First-principles data

NaAgTa2N4 [P1] / GW (G₀W₀@r2SCAN) / computed Eg: 2.7 eV
rhombohedral LaAlO3 [R-3c], shear strain of +3% between the [0001] and [11-20] directions / DFT-HSE06 / computed Eg: 4.9 eV; vs expt.: unstrained LaAlO3 (R-3c): band gap = 5.6 eV (single crystal, optical measurement)
AuAlSnSe4 [I-4] / r2SCAN0 / computed Eg: 2.5 eV
CuAg3Zn2Si2S8 [P1], under uniaxial strain of -1% in the [010] direction / DFT-PBEsol / computed Eg: 1.3 eV
RuCo6Ag3 [P3m1] / DFT-HSE06 / computed Eg: 0.0 eV
FePtBi6 [C2/m], lattice parameters set to FePtSb6 values / DFT-PBEsol / computed Eg: 0.0 eV
Fe4Ir2GaSi [P-4m2] / DFT-r2SCAN / computed Eg: 0.0 eV
Ni3AuSn2 [P6/mmm], P6/mmm ordering, 33% unlike pairs / DFT-HSE06 / computed Eg: 0.0 eV